Calculations on N$_{3}$TiVZr (No. 156) (uniaxially strained by +1.6% along [1$\bar{1}$00]) with r²SCAN yield a volume per atom of 10 Å³/atom.
Experiment gives Ba2BiTaO6 (R-3) a band gap of 3.2 eV (film, 40 nm, optical absorption). With HSE06@PBE, we obtain for Ba2BiTaO6 (Amm2) a calculated smallest valence-to-conduction band gap at the same k-point of 1.416 eV.